We ran LDA on a (0001)-oriented surface of beta-silicon nitride (7.3 Å film) and found that its electron affinity (EA) is 4.23 eV. Experimentally, Si3N4 (amorphous) has an electron affinity of 2 eV.
We ran PBE+D4 on a neutral Al vacancy (next to 3 As and 1 P) in Al2PAs (P3m1) (36-atom cell, from the pure elements) (remark: doubtful: it includes the strain energy of another functional's geometry) and found that its E_f is 4.26 eV.
When orthorhombic Ti2SiGe (No. 47) is calculated with GGA-PBEsol, the unit-cell parameter a is 3.615 angstrom, the lattice parameter b is 3.765 angstrom and the lattice parameter c is 4.371 angstrom.
We ran PET-OMAD-S+D3(BJ) (machine-learned potential) on a sheet of InGaSSe (P3m1) (1 layer) and found that its cleavage energy is 0.52 J/m^2.
We ran rev-vdW-DF2 on WTaS4 (P-6m2) and found that its electronic DOS in a window of about ±0.4 eV centered on the Fermi energy is 0.336 states/eV per atom.
We ran PET-OMAD-S (machine-learned potential) on rhombohedral AlRu (No. 166) and found that its cell volume per atom is 13.2 Å^3/atom. As measured, AlRu (Pm-3m) has a volume of 13.39 Å³/atom (diffraction).
When NiAs-type PtSn is calculated with GGA-PBEsol, the cell volume per atom is 20.0 Å^3/atom. Experimentally, it has a volume of 19.78 Å³/atom (diffraction).
We ran GGA-PBEsol on hexagonal LaCu2 (No. 191) and found that its formation energy is -0.17 eV per atom.
We ran PBE+D3(BJ) on monoclinic MoWS4 (No. 12) and found that its average layer-to-layer distance is 6.057 angstrom.
When a (10-10)-oriented surface of 2H-silicon carbide (5.4 Å film, hydrogen-capped) is calculated with r²SCAN, the surface formation energy with respect to the bulk and H2 molecules is 0.010 J/m^2.
When a (0 0 1)-oriented surface of cattierite (cobalt disulfide) (8.1 Å film) is calculated with GGA-PBE (remark: doubtful: it includes the strain energy of another functional's geometry), the γ_surf is 0.59 J/m^2.
We ran HSE06@PBE on the (001) surface of high-temperature clinoenstatite (MgSiO3) (C2/c) (9.8 Å film) and found that its electron affinity (EA) is 2.66 eV.
When a neutral Ga-on-Al antisite defect in orthorhombic ScGaAlN3 (No. 44) (30-atom cell, from the pure elements) is calculated with PET-OMat-S (machine-learned potential), the E_f is 2.28 eV.
We ran SevenNet-l3i5 (machine-learned potential) on tetragonal ZrWTe8 (No. 89) and found that its cell volume per atom is 31.0 Å^3/atom.
When a Ta-for-Nb substitution in rhombohedral TiNbRu4Al2 (No. 166) (1 in 4) is calculated with GGA-PBE, the substitution energy E_sub is -0.29 eV.
When orthorhombic MnCoP (No. 62) is calculated with GGA-PBEsol, the formation energy is -0.72 eV per atom.